{"formula": "2H-gallium(III) arsenide", "xc": "HSE06", "computed energy gap [eV]": 1.38, "experiment": "GaAs (phase not stated): band gap = 1.4 eV (cesiated surface)"}
{"formula": "LaFeNiSi2", "sg": "I-4m2, #119", "xc": "r2SCAN", "ΔE_f [eV/atom]": -0.58}
{"formula": "CaCu4Cd", "sg": "F-43m, #216", "xc": "HSE06", "ΔE_f [eV/atom]": -0.14}
{"formula": "CaMgVI6", "sg": "P312, #149", "case": "+2% biaxial strain in the (0001) plane", "xc": "MACE-MPA-0+D3(BJ) (machine-learned potential)", "lowest zone-centre optic mode frequency (negative when imaginary) [cm⁻¹]": 43.75}
{"formula": "Ti2O3 (titanium sesquioxide)", "sg": "Immm, #71", "xc": "r2SCAN", "cell volume per atom [Å³ per atom]": 10.5, "experiment": "Ti2O3 (R-3c): volume = 10.44 Å³/atom (diffraction)"}
{"formula": "SrRh2GeP", "sg": "I4mm, #107", "xc": "optB88-vdW", "remark": "doubtful: it relaxed to a cell whose proportions differ from the given one's by over 8%", "density of states within about 0.2 eV of the Fermi energy [states/eV per atom]": 0.448}
{"formula": "K2TiO3 (potassium metatitanate)", "sg": "Imm2, #44", "xc": "r2SCAN", "harmonic mean of the directional hole effective masses [m_e]": 2.772}
{"formula": "Au6SnSb", "sg": "Fm-3m, #225", "xc": "mBEEF", "cell volume per atom [Å³ per atom]": 18.6}
{"formula": "TaMo2N", "sg": "Cmmm, #65", "xc": "SevenNet-l3i5 (machine-learned potential)", "remark": "without LO-TO splitting", "top zone-centre optical mode [cm⁻¹]": 569}
{"formula": "InGa3O6", "sg": "Cm, #8", "xc": "SOGGA", "ΔE_f [eV/atom]": -1.84}
{"formula": "Pt2AuZn3", "sg": "P4/mmm, #123", "xc": "HSE06", "B_0 [GPa]": 153}
{"formula": "VPdPt2", "sg": "P4/mmm, #123", "xc": "RPA@PBEsol", "remark": "doubtful: it includes the strain energy of another functional's geometry", "alloy formation enthalpy from the Pm-3m parent compounds VPt3 and VPd3 [meV/atom]": -10.46}
{"formula": "HfGe", "sg": "Cmcm, #63", "xc": "r2SCAN", "density of states within about 0.2 eV of the Fermi energy [states/eV per atom]": 0.326, "intraband plasma frequency ω_p (isotropic average) [eV]": 3.785, "product of resistivity and electron mean free path, averaged over directions [10⁻¹⁶ Ω m²]": 20.91}
{"formula": "GaAl3As2BiSb", "sg": "Cm, #8", "xc": "PET-OMat-S (machine-learned potential)", "ΔE_f [eV/atom]": -0.19}
{"formula": "LaYCo", "sg": "Immm", "case": "at 8 GPa", "xc": "HSE06", "remark": "doubtful: the average over energy may be far from the value at the Fermi level itself, and can even change the other way", "density of states within about 0.2 eV of the Fermi energy [states/eV per atom]": 0.633}
{"formula": "TiZrMo4", "sg": "F-43m, #216", "xc": "MACE-MPA-0 (machine-learned potential)", "lowest zone-centre optic mode frequency (negative when imaginary) [cm⁻¹]": 115.5}
{"formula": "HfTiGe2C4", "sg": "P3m1, #156", "xc": "MS0", "harmonic mean of the directional hole effective masses [m_e]": 1.370}
{"formula": "Tl3NbS4", "sg": "I-43m, #217", "xc": "r2SCAN+rVV10", "cell volume per atom [Å³ per atom]": 27.8}
{"formula": "K2AuAgS2", "sg": "C2/m, #12", "xc": "DD-RSH-CAM", "computed smallest direct gap [eV]": 3.561}
{"formula": "Ag2S", "sg": "P212121", "xc": "r2SCAN", "ρ_calc [g/cm^3]": 7.503, "⟨d_NN⟩ [Å]": 2.573, "lattice parameter along the a axis [Å]": 4.333, "cell parameter along the b axis [Å]": 6.916, "c lattice constant [Å]": 7.321, "mean distance between the sulfur site and the 6 closest atoms [Å]": 2.663, "experiment": "Ag2S (argentite/acanthite): density = 7.3 g/cm³"}
{"formula": "Fe3GeAl2", "sg": "P4/mmm, #123", "xc": "r2SCAN", "remark": "doubtful: it relaxed to a cell whose proportions differ from the given one's by over 8%", "cell volume per atom [Å³ per atom]": 12.7}
{"formula": "In4NSb3", "sg": "Pmm2, #25", "xc": "HSE03+SOC", "computed energy gap [eV]": 0.00}
{"formula": "Hf2Sn", "sg": "I4/mmm, #139", "xc": "PBEsol", "remark": "without LO-TO splitting", "top zone-centre optical mode [cm⁻¹]": 154}
{"formula": "GeSi3C6", "sg": "Cm, #8", "case": "at 10 GPa", "xc": "HSEsol", "density of states within about 0.2 eV of the Fermi energy [states/eV per atom]": 0.106}